Calculated properties

CdHgSSe in P3m1 by LAK -> volume 29.0 Å³ per atom
ScFeBC in P4mm by GGA-PBEsol -> volume 10.6 Å³ per atom
Ba₃Nb₂CrO₉ in P3̄m1 by PBE+U -> volume 13.8 Å³ per atom
In₂GaAl₂N₅ in R3m by DFT-LDA -> volume 12.4 Å³ per atom
La₂MnTiS₆ in Fm3̄m by GGA-PBEsol -> volume 19.4 Å³ per atom
lithium metaphosphate in R3m by optB88-vdW -> volume 13.6 Å³ per atom; vs observed: LiPO3 (P21/c): volume 11.91 Å³/atom (diffraction)
Ti₈NiCu₃ in P4/mmm by GGA-PBE -> volume 15.3 Å³ per atom
CdI2-type hafnium(IV) sulfide, +2.4% equibiaxial strain in (0001) by DFT-LDA -> volume 21.5 Å³ per atom